Simulation summary

* Ta$_2$PtAg$_3$ in R$\bar{3}$m, No. 166: DFT-PBEsol density of states within about 0.2 eV of the Fermi level 1.275 states/eV per atom, shear modulus (Hill average) 59.61 GPa, Young's modulus (Hill average) 161.3 GPa, elastic constant C11 269.8 GPa, elastic constant C12 171.1 GPa, elastic constant C13 133.0 GPa
* wurtzite BAs in P63mc, -4.5% uniaxial strain along [0001]: CHGNet 0.3.0 (machine-learned potential) volume 13.9 Å³ per atom [experiment: unstrained BAs (F-43m): volume 13.63 Å³/atom (diffraction)]
* BaMgAu in P4/nmm, No. 129: hybrid DFT (HSE06) calculated band gap 0.00 eV
* In5AlP5As in P3m1: DFT (r2SCAN) lattice constant a 4.147 Å, lattice constant c 20.36 Å, density 4.550 g/cm³, mean distance to the nearest neighbour 2.515 Å
* KF in Fm-3m, -1.6% biaxial strain in the (111) plane: DFT (r2SCAN) volume 18.5 Å³ per atom [experiment: unstrained KF (Fm-3m): volume 19.11 Å³/atom (diffraction)]
* ordered RbNaSe$_{0.5}$Te$_{0.5}$ in P4mm, No. 99: DFT-PBEsol formation energy -1.03 eV per atom
* RhTi3 in Pm-3m: PET-OMat-S (machine-learned potential) (remark: doubtful: the cell is unstable against strain in DFT) elastic constant C11 129.5 GPa, elastic constant C12 161.4 GPa, elastic constant C44 -30.02 GPa
* TaNi$_2$In in Fm$\bar{3}$m, No. 225: r²SCAN+rVV10 density of states within about 0.2 eV of the Fermi level 0.531 states/eV per atom, mean Fermi velocity 3.914 10⁵ m/s
* NbTi$_3$Sb$_2$P$_2$ in P3m1, No. 156, +3% strain along [0001], no Poisson relaxation: DFT (r2SCAN) density of states within about 0.2 eV of the Fermi level 0.439 states/eV per atom, energy relative to the unstrained cell 10.19 meV/atom, uniaxial stress, positive in tension 5.750 GPa
* AlTe in R$\bar{3}$m, No. 166: HSE06+D3(BJ) (remark: doubtful: it includes the strain energy of another functional's geometry) formation energy -0.38 eV per atom
* CdS in P42/mnm: r²SCAN+D4 mean electronic relative permittivity 5.162, long-wavelength refractive index (mean over directions) 2.272 [experiment: CdS (P63mc): electronic permittivity 5.3; CdS (wurtzite, P63mc): refractive index 2.506 (at 589 nm, 293 K)]
* LiYTe$_2$ in I4$_1$/amd, No. 141: HSEsol+SOC volume 27.9 Å³ per atom
* AgIn$_2$NiBiSb in C2, No. 5, pressurized to 8 GPa: DFT-PBEsol (remark: without LO-TO splitting) highest zone-center phonon frequency 202 cm⁻¹
* TaAgCo$_4$ in F$\bar{4}$3m, No. 216, constrained to the TaRhCo$_4$ lattice: PBEsol+DMFT calculated band gap 0.00 eV
* SrMg5As4 in P-3m1, on the lattice of SrMg5P4: B3PW91 calculated smallest direct gap 2.737 eV
* NbSbS in Immm, No. 71: DFT (r2SCAN) volume 20.4 Å³ per atom